Simulation summary

We ran GW (G0W0 from PBE) on ScBiO2Te in I4mm (-1% biaxial strain in the (110) plane) and found that its computed smallest direct gap is 2.410 eV.
When CdHg2Zn2S5 in Imm2, #44 (+0.75% biaxial strain in the (010) plane) is calculated with PBE+D3(BJ), the computed smallest direct gap is 0.599 eV.
When SnSi2O6 in C222, #21 is calculated with PBE0, the computed smallest direct gap is 5.891 eV.
When zinc-blende ZnS (+1.5% biaxial strain in the (110) plane, other dimensions held) is calculated with HSE06@PBE, the computed smallest direct gap is 3.184 eV. Measurements on unstrained ZnS (zincblende, F-43m) find a band gap of 3.66 eV (300 K, direct).
We ran DFT (LDA) on KLiTaNbO6 in R3 and found that its computed smallest direct gap is 2.837 eV.
When trigonal Te in P3121, #152 (+1% biaxial strain in the (0001) plane, other dimensions held) is calculated with DFT-PBEsol, the computed smallest direct gap is 0.223 eV. Experimentally, unstrained Te (P3121) has a band gap of 0.34 eV (298 K).
We ran DFT-PBE on rock-salt BaS (at 0.5 GPa) and found that its computed smallest direct gap is 2.327 eV. As measured, BaS (NaCl structure, Fm-3m) at ambient pressure has a smallest direct gap of 3.94 eV (2 K, at X).
When 14H-SiC (-2.4% biaxial strain in the (0001) plane) is calculated with DFT-PBE, the computed smallest direct gap is 2.848 eV. Experimentally, unstrained SiC (3C, F-43m) has a smallest direct gap of 6.0 eV (298 K).
When NaNO2 in Imm2, #44 is calculated with PBE0@PBE, the computed smallest direct gap is 5.392 eV. In experiments on it, the optical gap is 3.14 eV (293.15 K, optical absorption edge).
We ran DFT-HSE06 on a 2D sheet of MoO2 (+4% biaxial strain in its plane) and found that its computed smallest direct gap is 2.440 eV.
When ordered Ga0.5In1.5O3 in Cm, #8 (+2.4% biaxial strain in the (001) plane) is calculated with DFT (LDA), the computed smallest direct gap is 0.882 eV.
When 2H-WSe2 in P63/mmc, #194 (+3.6% biaxial strain in the (0001) plane, other dimensions held) is calculated with GFN1-xTB (tight binding), the computed smallest direct gap is 1.507 eV. In the lab, unstrained WSe2 (P63/mmc) shows a smallest direct gap of 1.69 eV (0 K, reflectance of the A exciton).
We ran WC on K5Cl3Br2 in R-3m and found that its computed smallest direct gap is 4.747 eV.
When lonsdaleite (C) in P63/mmc is calculated with DFT-HSE06, the computed smallest direct gap is 6.354 eV. In the lab, C (diamond, Fd-3m) shows a smallest direct gap of 7.2 eV (298 K).
We ran GW (G0W0 from PBE) on K2Sn2PSb in P3m1, #156 and found that its computed smallest direct gap is 0.424 eV.
We ran DFT-PBEsol on wurtzite BP in P63mc, #186 (at 5 GPa) and found that its computed smallest direct gap is 2.700 eV. Measurements on BP (F-43m) find a smallest direct gap of 4.25 eV (film, photo- and electroreflectance).
We ran HSE06@PBE on a 2D sheet of In6TeSSe4 (+3.2% uniaxial strain in its plane, at right angles to a shortest lattice vector, other dimensions held) and found that its computed smallest direct gap is 1.935 eV.
We ran DFT-PBE on MgZnSSe in R3m, #160 and found that its computed smallest direct gap is 1.009 eV.
When Sn2GeSiO8 in Cmmm, #65 is calculated with HSE06@PBE, the computed smallest direct gap is 3.282 eV.
We ran DFT-PBE on ordered In0.5Al0.5N in P3m1, #156 (+1.6% biaxial strain in the (0001) plane) and found that its computed smallest direct gap is 1.006 eV. In experiments on In0.5Al0.5N (alloy, wurtzite, P63mc), the optical gap is 2.56 eV (film, sputtered on sapphire, degenerate n-type 10^20-10^21 cm-3, Burstein-Moss shifted).
We ran DFT-PBEsol on PbAl2TiO6 in P4/mmm, #123 and found that its computed smallest direct gap is 0.997 eV.
We ran DFT-PBE on Cd2ZnS2Se in Imm2, #44 and found that its computed smallest direct gap is 1.157 eV.
When Li3ScAs2Mo2O14 in P-1, #2 (on the lattice of Li3AlAs2Mo2O14) is calculated with DFT (LDA), the computed smallest direct gap is 2.888 eV.
We ran HSE06@PBE on MoSeS in P-3m1, #164 (-1% uniaxial strain along [11-20]) and found that its computed smallest direct gap is 1.233 eV.
When SrCaAsI in Pmm2 (+1% biaxial strain in the (001) plane) is calculated with LAK, the computed smallest direct gap is 1.490 eV.
We ran DFT-PBEsol on KAlHf2O6 in P4/mmm (remark: doubtful: the gap is so narrow that the bands may be crossed or inverted) and found that its computed smallest direct gap is 0.526 eV.
When Ga4P2SbAs in Cm, #8 (-2.4% biaxial strain in the (001) plane) is calculated with PW91 (remark: doubtful: the gap is so narrow that the bands may be crossed or inverted), the computed smallest direct gap is 0.078 eV.
When AgZn2GaO4 in P2/m, #10 (at 2 GPa) is calculated with PBE+D3, the computed smallest direct gap is 0.788 eV.
When WMo3Se2Te6 in Pm, #6 is calculated with HSE06@PBE, the computed smallest direct gap is 1.279 eV.
We ran HSE06@PBE on thortveitite-type In2Ge2O7 in C2/m, #12 (at 10 GPa) and found that its computed smallest direct gap is 4.249 eV. Measurements on In2Ge2O7 (C2/m) at ambient pressure find a band gap of 4.43 eV.
When SnGe2SiO8 in C2, #5 is calculated with GW (G0W0 from PBE), the computed smallest direct gap is 5.463 eV.
When layered alpha-LiAlO2 (-1.2% biaxial strain in the (0001) plane) is calculated with DFT (LDA), the computed smallest direct gap is 6.758 eV.